crystal & space group & system & method & remark & result & observed \\
\hline
rubidium gallium bromide RbGaBr$_6$ & P1, no. 1 & - & HSE06 & - & computed maximum gap around the Fermi energy 3.408 eV; computed energy gap between occupied and unoccupied states 3.408 eV & - \\
calcium titanate-type magnesium aluminate & - & - & r²SCAN+D3(BJ) & - & computed maximum gap around the Fermi energy 6.293 eV; computed energy gap between occupied and unoccupied states 6.293 eV & - \\
magnesium cadmium zinc oxide Mg$_3$Cd$_2$Zn$_3$O$_8$ & Cm, no. 8 & sulfur replacing oxygen (site 4 of 8), substituted fraction x = 1/16 & M05-2X & - & computed maximum gap around the Fermi energy 5.225 eV; computed energy gap between occupied and unoccupied states 5.225 eV & - \\
strontium nickel hydride SrNiH$_6$ & R$\bar{3}$m, no. 166 & neutral missing strontium atom, simulation box of 32 atoms & HSE06 & - & computed maximum gap around the Fermi energy 1.584 eV; computed energy gap between occupied and unoccupied states 0.000 eV & - \\
Al$_3$AsP$_2$ & P2$_1$, no. 4 & tin replacing phosphorus (site 2 of 2), substituted fraction x = 1/16 & HSE06 & - & computed maximum gap around the Fermi energy 1.593 eV; computed energy gap between occupied and unoccupied states 0.000 eV & - \\
C$_2$I$_3$N$_2$Rb & Pmmn, no. 59 & - & HSE06 & - & computed maximum gap around the Fermi energy 4.040 eV; computed energy gap between occupied and unoccupied states 4.040 eV & - \\
yttrium gallium fluoride YGaF$_6$ & Fm$\bar{3}$m, no. 225 & hafnium replacing yttrium, substituted fraction x = 1/8 & r²SCAN & doubtful: the cells may be in different spin or electronic states, so their differences needn't come from the stated change & computed maximum gap around the Fermi energy 7.436 eV; computed energy gap between occupied and unoccupied states 0.000 eV & - \\
Sn3Ge3Se2Te4 & P1 & Ga substituting for Ge (site 3 of 3), 1 in 6 & r²SCAN+rVV10 & - & computed maximum gap around the Fermi energy 0.203 eV; computed energy gap between occupied and unoccupied states 0.000 eV & - \\
Ag$_2$Ba$_2$F$_2$SeTe & P4mm, no. 99 & sulfur replacing selenium, substituted fraction x = 1/4 & HSE06 & - & computed maximum gap around the Fermi energy 2.238 eV; computed energy gap between occupied and unoccupied states 2.238 eV & - \\
silver zinc aluminum oxide AgZn$_2$AlO$_4$ & I$\bar{4}$2m, no. 121 & nitrogen replacing oxygen, substituted fraction x = 1/20 & SCAN+rVV10 & - & computed maximum gap around the Fermi energy 0.718 eV; computed energy gap between occupied and unoccupied states 0.718 eV & - \\
AcScO3 & Imma & Sr substituting for Ac, 1 in 8 & HSE06 & doubtful: the moment doesn't fit the electron count, so bands are partly filled on this k-mesh & computed maximum gap around the Fermi energy 5.737 eV; computed energy gap between occupied and unoccupied states 0.000 eV; total magnetic moment per cell 0.752 μ_B; maximum spin magnetic moment on a single atom 0.093 μ_B & - \\
AgGaGeSe$_4$ & I$\bar{4}$, no. 82 & - & DD-RSH-CAM & - & computed maximum gap around the Fermi energy 2.474 eV; computed energy gap between occupied and unoccupied states 2.474 eV & AgGaGeSe4 (tetragonal): band gap = 2.27 eV \\
chalcopyrite CdSiAs2 & I-42d & - & DD-r²SCANH & - & computed maximum gap around the Fermi energy 1.495 eV; computed energy gap between occupied and unoccupied states 1.495 eV & band gap = 1.52 eV \\
IK$_5$O$_2$Pd & P4/mmm, no. 123 & neutral missing oxygen atom, simulation box of 36 atoms & PBE0 & doubtful & computed maximum gap around the Fermi energy 1.224 eV; computed energy gap between occupied and unoccupied states 1.224 eV & - \\
indium gallium aluminum nitride InGa$_3$Al$_3$N$_7$ & R3m, no. 160 & neutral gallium-on-aluminum antisite (site 3 of 3), simulation box of 42 atoms & DD-PBE0 & - & computed maximum gap around the Fermi energy 2.520 eV; computed energy gap between occupied and unoccupied states 2.520 eV & - \\
barium ruthenium oxide BaRuO$_4$ & P2$_1$/c, no. 14 & fluorine replacing oxygen (site 4 of 4), substituted fraction x = 1/16 & PBE0 & - & computed maximum gap around the Fermi energy 2.974 eV; computed energy gap between occupied and unoccupied states 2.974 eV; total magnetic moment per cell 7 μ_B; maximum spin magnetic moment on a single atom 0.946 μ_B & - \\
stannite CdCu$_2$SiTe$_4$ & I$\bar{4}$2m, no. 121 & mercury replacing cadmium, substituted fraction x = 1/4 & HSE06 & - & computed maximum gap around the Fermi energy 1.007 eV; computed energy gap between occupied and unoccupied states 1.007 eV & - \\
chalcopyrite copper gallium diselenide & - & beryllium replacing gallium, substituted fraction x = 1/10 & r²SCAN & - & computed maximum gap around the Fermi energy 0.761 eV; computed energy gap between occupied and unoccupied states 0.000 eV & undoped CuGaSe2 (chalcopyrite, I-42d): band gap = 1.7 eV (298 K) \\
sodium tantalum bismuth oxide Na$_2$TaBiO$_6$ & R3, no. 146 & - & HISS & doubtful & computed maximum gap around the Fermi energy 4.015 eV; computed energy gap between occupied and unoccupied states 4.015 eV & - \\
Hf$_3$S$_2$SeTe$_3$ & - & neutral missing sulfur atom in a sheet, simulation box of 36 atoms & HSE06 & doubtful: the k-mesh, or the interpolation on it, may be too coarse & computed maximum gap around the Fermi energy 0.642 eV; total magnetic moment per cell 0.000 μ_B; maximum spin magnetic moment on a single atom 0.000 μ_B & - \\
indium gallium aluminum arsenide InGa$_4$Al$_2$As$_7$ & R3m, no. 160 & neutral aluminum-on-arsenic antisite (site 5 of 7), simulation box of 42 atoms & HSE06 & doubtful: the moment doesn't fit the electron count, so bands are partly filled on this k-mesh & computed maximum gap around the Fermi energy 0.231 eV; computed energy gap between occupied and unoccupied states 0.000 eV; total magnetic moment per cell 1 μ_B; maximum spin magnetic moment on a single atom 0.122 μ_B & - \\
CaSnN2 & #166 & neutral antisite Ca on the Sn sublattice, 28-atom cell & HSE06 & - & computed maximum gap around the Fermi energy 2.495 eV; computed energy gap between occupied and unoccupied states 0.000 eV; total magnetic moment per cell 2 μ_B; maximum spin magnetic moment on a single atom 0.199 μ_B & undoped CaSnN2 (R-3m): band gap = 2.3 eV (UV-vis diffuse reflectance) \\
scandium indium gallium nitride Sc$_4$InGaN$_6$ & Pmm2, no. 25 & neutral missing nitrogen atom (site 5 of 6), simulation box of 24 atoms & MS1 & - & computed maximum gap around the Fermi energy 0.589 eV; computed energy gap between occupied and unoccupied states 0.000 eV & - \\
magnesium lead sulfide Mg$_3$Pb$_4$S$_7$ & R$\bar{3}$m, no. 166 & neutral missing lead atom (site 2 of 2), simulation box of 42 atoms & LDA & doubtful: the cell isn't fully relaxed & computed maximum gap around the Fermi energy 0.405 eV; computed energy gap between occupied and unoccupied states 0.000 eV & - \\
Ni2GeO4 & Fd-3m & P substituting for Ge, 1 in 8 & r²SCAN & - & computed maximum gap around the Fermi energy 2.140 eV; computed energy gap between occupied and unoccupied states 0.000 eV & - \\
magnesium mercury telluride MgHgTe$_2$ & Pmn2$_1$, no. 31 & - & DD-RSH-CAM & - & computed maximum gap around the Fermi energy 1.540 eV; computed energy gap between occupied and unoccupied states 1.540 eV & - \\
ilmenite-type magnesium metagermanate & R$\bar{3}$, no. 148 & - & rev-vdW-DF2 & - & computed maximum gap around the Fermi energy 4.151 eV; computed energy gap between occupied and unoccupied states 4.151 eV & MgGeO3 (Pbca): optical gap = 5.68 eV (polycrystal, 295 K, diffuse reflectance) \\
AgHg2AlTe4 & I-42m & Au substituting for Hg, 1 in 8 & sX-LDA & - & computed maximum gap around the Fermi energy 0.562 eV; maximum spin magnetic moment on a single atom 0.110 μ_B & - \\
Cu6TaVTe8 & P-4m2 & neutral Cu vacancy (site 1 of 3), 32-atom cell & r²SCAN & - & computed maximum gap around the Fermi energy 0.841 eV; computed energy gap between occupied and unoccupied states 0.000 eV & - \\
B4 zinc oxide & - & chromium replacing zinc, substituted fraction x = 1/24 & HSE06 & doubtful: the moment doesn't fit the electron count, so bands are partly filled on this k-mesh & computed maximum gap around the Fermi energy 1.168 eV; computed energy gap between occupied and unoccupied states 0.000 eV; total magnetic moment per cell 3.75 μ_B; maximum spin magnetic moment on a single atom 3.410 μ_B & undoped ZnO (P63mc): band gap = 3.2 eV (bulk) \\
SnGe3SeTe3 & Pm & - & vdW-DF2 & - & computed maximum gap around the Fermi energy 0.637 eV; computed energy gap between occupied and unoccupied states 0.637 eV & - \\
stannite Cu$_2$GeHgS$_4$ & - & calcium replacing mercury, substituted fraction x = 1/4 & HSEsol & - & computed maximum gap around the Fermi energy 1.107 eV; computed energy gap between occupied and unoccupied states 1.107 eV & undoped Cu2GeHgS4 (high-temperature orthorhombic, Pmn21): band gap = 1.6 eV \\